According to MACE-MPA-0 (machine-learned potential), simple cubic barium bismuthate (at 1.5 GPa) has a V/N of 17.1 A^3/atom. Experimentally, BaBiO3 (C2/m) at ambient pressure has a volume of 16.35 Å³/atom (diffraction).
At the N12-SX level, CrBrI2 (Cmcm) (remark: not the ground state) shows a calculated bandgap of 1.99 eV.
At the r²SCAN level, GaNb4C2 (R-3m) shows an E_f of -0.59 eV/atom.
According to r²SCAN, Cr5RbS8 (C2/m) (+1.5% biaxial strain in the (001) plane) has a V/N of 19.4 A^3/atom. Experiment gives unstrained Cr5RbS8 (C2/m) a volume of 18.40 Å³/atom (diffraction).
At the PBEsol+DMFT level, AgPdSc2 (Fm-3m) shows a long-time d-shell moment in the paramagnet (maximum over sites) of 0.000 Bohr magnetons, a largest instantaneous d-shell magnetic moment of 0.741 Bohr magnetons and a m*/m_band of 1.004.
According to GGA-PBEsol, Ni2Mg2Si3 (C2/m) (at 8 GPa) has a DOS within ~0.2 eV of EF of 0.282 states/eV per atom.
According to HSE, CdPb3Te4 (R-3m) (+2.4% biaxial strain in the (0001) plane) has a calculated Eg (direct) of 1.131 eV, a harmonic mean of the directional hole effective masses of 0.249 m_0, a strain-induced change in total energy of 7.244 meV/atom and a half-trace of the in-plane stress tensor (compression negative) of 1.450 GPa.
According to PET-OMat-S (machine-learned potential), Co2Ni13 (C2/m) has a V/N of 10.8 A^3/atom.
At the HSE level, MgCdZn2O4 (R3m) shows a calculated bandgap of 1.95 eV.
At the r²SCAN level, Al4B3Sb3As4 (R3m) shows a V/N of 21.3 A^3/atom.
According to B1WC, Mg2RuH6 (Fm-3m) (+2% uniaxial strain along [111], other dimensions held) has a calculated Eg (direct) of 4.377 eV.
At the PET-OMat-S (machine-learned potential) level, MgPbSeTe (P2/m) shows a lowest zone-center optical phonon frequency (negative if imaginary) of -49.46 cm^-1.
At the PET-OMat-S (machine-learned potential) level, NbW2Al (P4/mmm) (P4/mmm order with 33% unlike pairs) shows a V/N of 16.5 A^3/atom.
According to GGA-PBEsol, SnPbSeTe (P4mm) (+1.5% uniaxial strain along [001]) has an a of 4.384 Å, a c-axis lattice parameter of 12.65 Å, a crystallographic density Dx of 7.271 g/cm³, an average nearest-neighbor distance of 2.972 Å, a minimum distance from Se to its nearest neighbors of 2.823 Å and a maximum first-shell Se–neighbour separation r_max of 3.320 Å.
At the GGA-PBEsol level, MoLi2Se4 (Fd-3m) shows an E_f of -0.56 eV/atom.
At the GGA-PBEsol level, NiAs-type palladium monotelluride (+2.25% shear strain between [1-100] and [0001]) shows a DOS within ~0.2 eV of EF of 0.493 states/eV per atom, a mean Fermi velocity ⟨vF⟩ of 6.033 10⁵ m/s, a strain-induced change in total energy of 0.689 meV/atom and a tangential stress of 0.472 GPa.